Computed values

According to GGA-PBEsol, Ba4Ru3O10 (Cmce) has a spin contribution to the Ru magnetic moment of 0.66 μ_B. In experiments on it, the ordered moment is 1 μB (for Ru, roughly, the largest, on the Ru at the trimers' ends). According to r²SCAN+D4, ruthenium dioxide (Pa-3) has a spin contribution to the Ru magnetic moment of 0.53 μ_B. According to vdW-DF2, layered perovskite Sr2RuO4 (I4/mmm) has a spin contribution to the Ru magnetic moment of 0.75 μ_B. According to GGA-PBE, B2 RuGa (Pm-3m) has a spin contribution to the Ru magnetic moment of 0.00 μ_B. At the LAK level, 9R-barium ruthenate (R-3m) shows a spin contribution to the Ru magnetic moment of 1.25 μ_B.